Compound, Space group, System, experiment, Functional, Result
La3Ni7Cu2, C2/m, "Ag substituting for Ni (6-fold site), 1 in 21", -, r2SCAN, "unit-cell parameter a 8.819 angstrom; b lattice parameter 5.092 angstrom; unit cell dimension c 8.838 angstrom; doped-site bond distance d_avg, averaged over the 6 nearest neighbours 2.663 angstrom; relative change in mean atomic volume 1.784 %"
Pd6ZnBi, P4/mmm, "Pb substituting for Bi, 1 in 4", -, r2SCAN, "unit-cell parameter a 4.008 angstrom; unit cell dimension c 7.879 angstrom; doped-site bond distance d_avg, averaged over the 12 nearest neighbours 2.872 angstrom; relative change in mean atomic volume -0.192 %"
Nb5Pd4Au, "P4/mmm, No. 123", -, -, r2SCAN, unit-cell parameter a 2.811 angstrom; unit cell dimension c 20.69 angstrom; crystal density 11.04 g/cm3; ⟨dNN⟩ 2.811 angstrom; closest atom–atom distance 2.811 angstrom
AgFeZr2F11, C2/m, "Sc substituting for Zr, 1 in 4", -, r2SCAN, "unit-cell parameter a 9.077 angstrom; b lattice parameter 6.871 angstrom; unit cell dimension c 7.613 angstrom; doped-site bond distance d_avg, averaged over the 7 nearest neighbours 2.088 angstrom; relative change in mean atomic volume -4.215 %"
zirconium trisulfide, "P21/m, No. 11", -, "a = 5.134, b = 3.636, c = 9.003 Å (powder XRD, on the paper's own axes)", r²SCAN+D3(BJ), unit-cell parameter a 5.137 angstrom; b lattice parameter 3.634 angstrom; unit cell dimension c 8.996 angstrom; angle β between the conventional lattice vectors a and c 97.27 °
Zr3IrN, Cmcm, -, -, r2SCAN, unit-cell parameter a 3.318 angstrom; b lattice parameter 11.53 angstrom; unit cell dimension c 8.862 angstrom
Ba5TaN4F2, "Cm, No. 8", "substitutional P on the N site (4-fold site), 1 out of 12", -, r2SCAN, unit-cell parameter a 6.466 angstrom; b lattice parameter 10.49 angstrom; unit cell dimension c 8.003 angstrom; average distance from the impurity site to its closest neighbour 2.440 angstrom; relative change in mean atomic volume 3.543 %
MgBeSi2As4, I-4, -, -, r2SCAN, unit-cell parameter a 5.577 angstrom; unit cell dimension c 10.88 angstrom
ordered Ge0.75Si0.25, "R3m, No. 160", -, -, r2SCAN, unit-cell parameter a 3.966 angstrom; unit cell dimension c 77.70 angstrom
TaS2, -, sheet, -, r2SCAN, unit-cell parameter a 3.385 angstrom; thickness t measured between outermost atomic centres 3.024 angstrom
NaHgPbSb, F-43m, "Bi substituting for Pb, 12.5% Bi", -, r2SCAN, "unit-cell parameter a 7.699 angstrom; doped-site bond distance d_avg, averaged over the 8 nearest neighbours 3.311 angstrom; relative change in mean atomic volume 0.119 %"
Y5Ru4Ga, "P4/mmm, No. 123", -, -, r2SCAN, unit-cell parameter a 3.429 angstrom; unit cell dimension c 17.20 angstrom; crystal density 7.545 g/cm3; ⟨dNN⟩ 2.938 angstrom; closest atom–atom distance 2.899 angstrom
ScSbSe2Te, -, "substitutional As on the Te site (next to 3 Sb) in a sheet, 1 out of 6", -, r2SCAN, "unit-cell parameter a 3.928 angstrom; b lattice parameter 10.84 angstrom; thickness t measured between outermost atomic centres 7.085 angstrom; doped-site bond distance d_avg, averaged over the 3 nearest neighbours 2.680 angstrom; relative variation of the area per atom -1.834 %"
CdZn5Se6, Cm, "Te substituting for Se (site 1 of 6), 1 in 18", -, r2SCAN, "unit-cell parameter a 15.13 angstrom; b lattice parameter 4.063 angstrom; unit cell dimension c 9.736 angstrom; doped-site bond distance d_avg, averaged over the 4 nearest neighbours 2.621 angstrom; relative change in mean atomic volume 1.312 %"
La2VRh3As4, "P-4m2, No. 115", -, -, r2SCAN, unit-cell parameter a 4.352 angstrom; unit cell dimension c 10.01 angstrom
Pb7F12Cl2, "P-6, No. 174", -, "a = 10.274, c = 3.988 Å (single crystal, X-ray diffraction)", HSE06, unit-cell parameter a 10.37 angstrom; unit cell dimension c 4.013 angstrom